First-principles data

According to r²SCAN, terbium oxide chloride (P4/nmm) has an average volume per atom of 17.2 Å³ per atom. At the r²SCAN level, Cu<sub>2</sub>PtY<sub>3</sub>CdMg<sub>2</sub> (Amm2) shows an average volume per atom of 21.4 Å³ per atom. At the r²SCAN level, Co<sub>12</sub>TiTa<sub>3</sub> (Immm) (remark: doubtful) shows an average volume per atom of 12.1 Å³ per atom. At the HISS level, ZrPtNi4 (F-43m) shows an average volume per atom of 12.5 Å³ per atom. At the EAM (force field) level, NiPt<sub>2</sub>Co (P4/mmm) shows an average volume per atom of 12.7 Å³ per atom. According to DFT-LDA, InBSb<sub>2</sub> (P3m1) has an average volume per atom of 25.1 Å³ per atom. At the r²SCAN level, Cu<sub>4</sub>Pt<sub>7</sub> (P-1) shows an average volume per atom of 14.1 Å³ per atom. At the r²SCAN level, nickel(III) fluoride (R-3) shows an average volume per atom of 10.6 Å³ per atom. According to r²SCAN, L12 CrPt3 (Pm-3m) has an average volume per atom of 14.8 Å³ per atom. When it is measured, the volume is 14.52 Å³/atom (diffraction). At the HSE level, V6IrAu (Pm-3) shows an average volume per atom of 13.6 Å³ per atom. According to GGA-PBEsol, HfNbNiGe2 (C2/m) has an average volume per atom of 15.4 Å³ per atom. At the PET-OMat-S (machine-learned potential) level, Sn<sub>5</sub>Co<sub>2</sub>Lu<sub>4</sub> (C2/m) shows an average volume per atom of 22.6 Å³ per atom. At the GGA-PBEsol level, Ni<sub>3</sub>CoFe<sub>4</sub>B<sub>4</sub> (Amm2) shows an average volume per atom of 8.6 Å³ per atom. According to PET-MAD-S 1.6 (machine-learned potential), Al<sub>2</sub>MoWN<sub>4</sub> (P3m1) has an average volume per atom of 11.2 Å³ per atom. According to MACE-MPA-0 (machine-learned potential), strontium selenate (I4<sub>1</sub>/a) has an average volume per atom of 14.7 Å³ per atom. When SrSeO4 (P21/c) is measured, the volume is 14.52 Å³/atom (diffraction). At the PET-MAD-S 1.6+D3(BJ) (machine-learned potential) level, Ag<sub>4</sub>Sr<sub>2</sub>Te<sub>3</sub>S (Amm2) shows an average volume per atom of 25.8 Å³ per atom.